Within GGA-PBEsol, the GaAl₂P₃ (112̄0) surface in #156 (7.7 Å thick film) is found to have an ionization energy of 5.7 eV.
Within LDA, a nanosheet of CdI2-type SnSe₂ (1L) is found to have a theoretical band gap of 0.6 eV. As measured, bulk SnSe2 (P-3m1) has a band gap of 1.23 eV (piezoreflectance and absorption).
Within LDA, a neutral zinc-site vacancy in MgZnSn₂O₆ in #146 (periodic cell with 40 atoms) is found to have a mean outward shift of the defect site's first shell of neighbours of 0.117 Å and a largest shift of a host atom of 0.168 Å.
Substitutional sulfur on the selenium site (site 3 of 4) in HfSn₃Se₈ in #10 (sublattice concentration 1/16) was studied in PBE+D3(BJ), where its density of states within about 0.4 eV of the Fermi level equals 0.141 states/eV per atom.
the 2H-SiC (101̄0) surface in #186 (hydrogen-terminated film, 5.3 Å thick) was studied in GGA-PBEsol, where its electron affinity equals 1.8 eV.
Within GGA-PBEsol, the CuPt-ordered In₀.₅Al₀.₅P (112̄0) surface in #160 (10.1 Å thick film) is found to have a theoretical smallest direct gap of 1.382 eV. In the lab, In0.5Al0.5P (zincblende random alloy, F-43m) shows a smallest direct gap of 2.6 eV (film, low-temperature optical absorption).
MgCdZn₃O₅ in #8 was studied in PBE+D3(BJ), where its hole mass (harmonic mean over directions) equals 0.528 m_e and its energy of mixing from Mg2Zn3O5 and Cd2Zn3O5 in the Cm structure equals 1.875 meV/atom.
Cd₄SSeTe₂ in #160 was studied in GGA-PBE, where its lattice constant a equals 4.472 Å and its lattice constant c equals 43.85 Å.
Within GGA-PBEsol, B2 LiMg is found to have a bulk modulus of 26 GPa.
Within revPBE, substitutional indium on the cadmium site (12-fold site) in KCd₁₃ in #226 (sublattice concentration 1/26) (remark: doubtful: the k-mesh, or the interpolation on it, may be too coarse) is found to have a density of states within about 0.4 eV of the Fermi level of 0.227 states/eV per atom.
The (010) surface of SnS in Pnma (4.0 Å film) was studied in GGA-PBE (remark: doubtful: it includes the strain energy of another functional's geometry), where its surface energy equals 0.2 J/m2.
Within GGA-PBE, the Ta₂NbN₃ (101̄0) surface in #189 (18.0 Å thick film) is found to have a density of states within about 0.2 eV of the Fermi level of 0.304 states/eV per atom.
Within LDA (VWN)+SOC, the Pt (0 0 1) surface in #225 (3.9 Å thick film) is found to have a density of states within about 0.2 eV of the Fermi level of 1.599 states/eV per atom.
The neutral oxygen interstitial in CaC2-type LaC₂ (periodic cell with 24 atoms) was studied in GGA-PBE, where its density of states within about 0.4 eV of the Fermi level equals 0.272 states/eV per atom.
Within LDA, the Ru₂Pt (0 0 1) surface in #71 (4.1 Å thick film) is found to have a work function of 4.2 eV.
Within GGA-PBE, B substituting for Si (6-fold site) in gamma-Si3N4 in Fd-3m (1 in 12) (remark: doubtful) is found to have a net spin moment of the cell of 1 μB and a largest spin moment on one atom of 0.288 μB.